Simulation summary

We ran PBEsol on Ba4Co4SiGe3 (I4mm, #107) (+1% biaxial strain in the (001) plane) and found that its average volume per atom is 26 A^3/atom. We ran SCAN+rVV10 on TaIr (P4/nmm, #129) and found that its average volume per atom is 16 A^3/atom. Experimentally, TaIr (Pmma) has a volume of 15.47 Å³/atom (diffraction). We ran r²SCAN on WCu7 (Fm-3m, #225) (on the lattice of WRh7) (remark: doubtful: the run may have ended in a false, metastable or unconverged electronic or spin state) and found that its modulus of rigidity (Hill average) is 41.22 GPa, its VRH-averaged elastic modulus E is 111.4 GPa, its C11 is 154.6 GPa, its C12 is 110.4 GPa and its C44 is 62.48 GPa. When RhCu2Al4 (Cmmm) is calculated with r²SCAN, the θD from elastic constants is 545.9 K. We ran r²SCAN on In5As2Sb3 (R-3m, #166) and found that its lattice parameter along the a axis is 4.137 Å, its length of lattice vector c is 52.89 Å, its density is 6.922 g/cm³ and its average nearest-neighbor distance is 2.923 Å. We ran SCAN+rVV10 on ZrS2 (P63mc, #186) (+0.5% biaxial strain in the (0001) plane) and found that its mh* (harmonic average over directions) is 0.856 m0, its ΔE vs. the undeformed cell is 0.524 meV atom⁻¹ and its mean in-plane stress (negative in compression) is 0.797 GPa. We ran r2SCAN+rVV10 on SnBr2 (Pnma) (-3% uniaxial strain along [001]) and found that its longest Sn bond length in the first coordination shell is 3.828 Å and its average Poisson strain is 1.141 %. When Zn3SiGe2C3S3 (P31m) (P31m order with 67% unlike pairs) is calculated with r²SCAN, the average volume per atom is 15 A^3/atom. When SrTaSb2 (R-3m, #166) is calculated with r²SCAN, the density of states within about 0.2 eV of the Fermi energy is 0.650 states/eV per atom and the average electron speed at the Fermi level is 3.512 10⁵ m/s. We ran r²SCAN on WSi (P213) (on the lattice of CrSi) and found that its density of states within about 0.2 eV of the Fermi energy is 0.443 states/eV per atom. When C14H14N4O4 (P-1, #2) is calculated with HSE06+D3(BJ) (remark: doubtful), the electron effective mass m* is 3.57 m0. We ran LDA on CaMnAl6 (P4/mmm, #123) (remark: without LO-TO splitting) and found that its maximum zone-center phonon frequency (no LO-TO splitting) is 396 cm⁻¹.